First-principles data

When an IrGeP(010) slab (Pmn2_1) (t_film = 10.8 Å) is calculated with optB86b-vdW (remark: doubtful), the E_vac − E_F is 4.63 eV.
When a TiIr2In(110) slab (P4/mmm) (t_film = 4.2 Å) is calculated with r²SCAN, the mean nearest-neighbor separation is 2.636 Å, the vertical distance between the film's topmost and bottommost nuclei is 2.415 Å and the closest atom–atom distance is 2.527 Å.
When tantalum-site tungsten (W_Ta) in CaTaNO2 (I4/mcm) (1 of 8 replaced) is calculated with r²SCAN (remark: doubtful), the total magnetization of the cell is 0.484 μ_B and the largest atomic spin magnetic moment is 0.236 μ_B.
When LiAlO2 (R3m) is calculated with MS-PBEl, the V/N is 10.4 Å³ per atom. In the lab, LiAlO2 (P41212) shows a volume of 10.43 Å³/atom (345 K, diffraction).
When CuMnBiSe3 (P21/m) is calculated with r²SCAN (remark: not the ground state), the largest atomic spin magnetic moment is 4.447 μ_B.
We ran HSE on the (100) surface of BaAgSeF (P4/nmm) (4.3 Å film) and found that its mean nearest-neighbor separation is 2.582 Å, its vertical distance between the film's topmost and bottommost nuclei is 2.927 Å and its closest atom–atom distance is 2.533 Å.
When tantalum-site scandium (Sc_Ta) in Ti6TaSiC4 (P-6m2) (1 of 4 replaced) is calculated with GGA-PBEsol, the mean density of states in a window of roughly ±0.4 eV centred on E_F is 0.438 states/eV per atom.
We ran r²SCAN on AuHgS (C2/m) (remark: doubtful) and found that its hole effective mass (harmonic mean over directions) is 0.400 m_0.
When the (11-20) surface of Mn2IrN (P-6m2) (4.0 Å film) is calculated with HSE, the mean density of states in a window of roughly ±0.2 eV centred on E_F is 0.278 states/eV per atom, the spin polarisation of the electronic states near the Fermi level is 34.20 % and the largest atomic spin magnetic moment is 3.800 μ_B.
We ran HSE on magnesium-site manganese (Mn_Mg) (site 2 of 2) in beta-MgMoO4 (C2/m) (1 of 8 replaced) and found that its lattice constant a is 10.35 Å, its unit-cell parameter b is 9.318 Å, its unit cell dimension c is 7.044 Å, its average distance from the dopant site to its 6 nearest neighbors is 2.157 Å and its relative change in volume per atom is 0.874 %.
We ran HSE12s on ordered MnSi0.5Ge1.5 (Amm2) (remark: not the ground state; doubtful: it includes the strain energy of another functional's geometry) and found that its E_mix (ref. MnSi2 and MnGe2, both I4/mmm) is 53.99 meV per atom.
We ran r²SCAN on a neutral platinum vacancy (Vac_Pt) (site 4 of 5) in VPt14Ni (P4/mmm) (supercell size: 32 atoms) and found that its spin polarisation of the electronic states near the Fermi level is -9.00 % and its largest atomic spin magnetic moment is 1.079 μ_B.